Computed values

At the r2SCAN level, CaIF (space group P4/nmm) shows a formation energy of -3.06 eV/atom. According to G0W0@r2SCAN, CaIn2Cl4 (space group Pbam) has a G0W0-corrected r2SCAN minimum direct band gap of 4.22 eV and an energy difference between the lowest direct and fundamental quasiparticle gaps (G₀W₀, r²SCAN starting point) of 0.00 eV. At the HSE06 level, SrMg2Ga2N4 (space group Cm) shows a computed band-gap energy of 2.99 eV. At the r2SCAN level, a (001) slab of Au7CdAl2 (space group I4/mmm) shows an E_vac − EF of 4.23 eV. According to r2SCAN, a (10-10) slab of KSnSb (space group P6_3mc) has a surface formation energy of 0.42 J/m^2. At the r2SCAN level, Zr5Bi (space group Cmmm) shows a K0 of 94 GPa. At the r2SCAN level, a (100) slab of half-Heusler MgCuBi shows a surface formation energy of 0.75 J/m^2. At the r2SCAN level, calcite-type ScBO3 (space group R-3c) shows a K0 of 176 GPa. Measurements on ScBO3 (R-3c) find a bulk modulus of 166 GPa (synchrotron powder XRD in a diamond anvil cell at room temperature).